Calculations on CoPt3 (Pm-3m) with DFT-LDA yield a net spin moment of 0.72 μB/atom. In the lab, CoPt3 (Pm-3m) shows a saturation moment per atom of 0.7 μB. Calculations on ordered Mg₀.₅Cd₀.₅S (R3m) with GGA-PBEsol yield a computed minimum direct band gap of 1.806 eV. With GGA-PBEsol, we obtain for MgCu₂SiS₄ (I4̄2m) (+2.25% (001) biaxial strain, out-of-plane dimension fixed) a lowest optical phonon frequency at Γ (imaginary shown as negative) of 84.08 1/cm, a ⟨ε∞⟩ of 6.947 and a long-wavelength index of refraction (isotropic average) of 2.636. With r2SCAN+D3(BJ)-ATM, we obtain for O (P42/mnm) (at 4.5 GPa) a net spin moment of 1.00 μB/atom.